* PbSrZr₂O₆ in P4/mmm, on the lattice of BaSrZr2O6: r²SCAN theoretical band gap Eg 3.52 eV
* Ta₂O₅ in I4/mmm: mBJ theoretical band gap Eg 3.18 eV; vs expt.: Ta2O5 (phase not stated): band gap = 4.0 eV (approximate)
* TiMo₂SnS₈ in C2/m, +2.25% uniaxial strain along [100]: GGA-PBEsol theoretical band gap Eg 0.00 eV
* ZrMoS₈ in P422: GGA-PBE theoretical band gap Eg 0.00 eV
* wurtzite CdS in P6₃mc: GW (G₀W₀@PBE) theoretical band gap Eg 2.19 eV; vs expt.: band gap = 2.4 eV (bulk)
* ordered Cd₀.₅Zn₀.₅O in Cmmm: HSE theoretical band gap Eg 1.57 eV
* ordered Sn₀.₅Ge₀.₅S₀.₅Se₀.₅ in Pmc2₁, +2% biaxial strain in the (001) plane: GW (G₀W₀@PBE) theoretical band gap Eg 0.99 eV
* SnO, two-dimensional structure, +1% uniaxial strain along a shortest lattice vector: r²SCAN theoretical band gap Eg 3.41 eV
* Pb₄SnS₃Se₂ in I4mm, +1% uniaxial strain along [100], other dimensions held: r²SCAN theoretical band gap Eg 0.19 eV
* Sn2GeSe6, sheet: GGA-PBEsol theoretical band gap Eg 0.45 eV
* Ag₃In₄Bi in Pm: r²SCAN theoretical band gap Eg 0.00 eV
* Ruddlesden-Popper Sr₂SnO₄ in I4/mmm: GGA-PBE theoretical band gap Eg 2.76 eV; vs expt.: Sr2SnO4 (Cmce): optical gap = 4.6 eV (roughly, at an unstated temperature, by optical absorption)